Simulation summary

Experimentally, MgGeN2 (Pna21) has a band gap of 4.28 eV (film, optical transmittance).
Q: What does B3LYP give for MgGeN$_2$ [P3m1]?
A: The theoretical bandgap energy is 1.76 eV.

Task: estimate the DFT-PBE result for Ru2IrCuAl4 [Pmmm] (+2.25% biaxial strain in the (100) plane, other dimensions held).
Answer: density of states within about 0.2 eV of the Fermi energy 0.291 states/eV per atom and average in-plane stress (σ$_{xx}$ + σ$_{yy}$)/2 (tensile > 0) 8.533 GPa